Simulation summary

Crystal, Space group, Case, expt., Method, Remark, Result
NbCo2Cu, Fm-3m, -, -, HSE06, "doubtful: a missing or small moment may come from starting with too little spin, or none; without LO-TO splitting", ω_max(Γ) 255 cm-1
InHS, P-1, -, -, HSE06+D3(BJ), -, calculated band gap 2.6 eV
B4N2PAs, R3m, -, -, r2SCAN, -, E_form -0.2 eV atom⁻¹
Lu4NbV3Si4, I-42m, -, -, BEEF-vdW, -, E_form -0.6 eV atom⁻¹
V2S3Te, P3m1, -, -, rSCAN, -, net spin moment 0.4 Bohr magnetons per atom
Li3TaS3Te, R3m, -, -, PBEsol, without LO-TO splitting, ω_max(Γ) 451 cm-1
ZrSiC2, Pmn21, on the lattice of TiSiC2, -, PBEsol, -, calculated direct band gap 0.449 eV
Ba3Lu4O9, R3, +0.75% uniaxial strain along [1-100], -, r2SCAN, -, energy relative to the unstrained structure 0.471 meV atom⁻¹; uniaxial stress σ (positive in tension) 1.247 GPa
La2Ag2Al, Immm, on the lattice of Ca2Ag2Al, -, SevenNet-0 (machine-learned potential), -, lowest zone-center optical phonon frequency (negative if imaginary) 47.57 cm-1
rhombohedral Ca3SiO5, R3m, +1% uniaxial strain along [0001], -, r2SCAN, -, mean strain normal to the load axis -0.206 %
CoMn, Pm-3m, -, -, HSE06, doubtful; without LO-TO splitting, ω_max(Γ) 246 cm-1
Ti6HfSiC4, P-6m2, on the lattice of Ti6AlSiC4, -, HSE12s, -, electronic density of states near the Fermi level (within about 0.4 eV) 0.322 states/eV per atom
Zn3GaAlO6, R3m, -, -, BEEF-vdW, -, CBM effective mass 0.23 m₀
orthorhombic MgSiN2, -, +1.2% uniaxial strain along [100], "unstrained MgSiN2 (wurtzite-derived orthorhombic, Pna21): highest zone-centre phonon = 1026 cm⁻¹ (powder, Raman)", r2SCAN, without LO-TO splitting, ω_max(Γ) 966 cm-1
Hf2TiFe6Sn3, Immm, -, -, PET-OMat-S (machine-learned potential), -, polycrystalline shear modulus in the Voigt-Reuss-Hill approximation 103.7 GPa; VRH Young's modulus 260.1 GPa; highest zone-center phonon frequency of the computed cell 268.6 cm-1; formation energy referenced to the Fm-3m phases of TiFe2Sn and HfFe2Sn 4.705 meV atom⁻¹; ν_VRH 0.254; polycrystalline P-wave velocity 5.488 km s⁻¹
Ru4RhAg, P-6m2, -, -, LDA+SOC, -, volume 14 A^3/atom
Hf4ON, Cmmm, -, -, HSE06, doubtful: it includes the strain energy of another functional's geometry, E_form -1.5 eV atom⁻¹
PbSi6C, P3m1, -, -, r2SCAN, -, lowest zone-center optical phonon frequency (negative if imaginary) 37.17 cm-1
MnMoS4, P2/m, -, -, r2SCAN, -, electronic density of states near the Fermi level (within about 0.4 eV) 0.417 states/eV per atom; spin polarization ratio near the Fermi energy 42.08 %; largest atomic spin magnetic moment 3.386 μ_B
In3N2P, P3m1, -, -, r2SCAN, -, lowest zone-center optical phonon frequency (negative if imaginary) 36.54 cm-1
Pt, Fm-3m, "+1% biaxial strain in the (110) plane, other dimensions held", -, r2SCAN, -, average distance from each atom to its closest neighbor 2.786 Å; minimum first-shell distance around Pt 2.786 Å; first-shell Pt bond distance (max.) 2.814 Å
Nb2WTiC4, P3m1, -, -, r²SCAN-L, -, electronic density of states near the Fermi level (within about 0.2 eV) 0.596 states/eV per atom
CdSnSiO5, C2/c, -, -, PBEsol, -, volume 12 A^3/atom
ZrNiAuAl, P-6m2, -, -, LDA, -, electronic density of states near the Fermi level (within about 0.2 eV) 0.494 states/eV per atom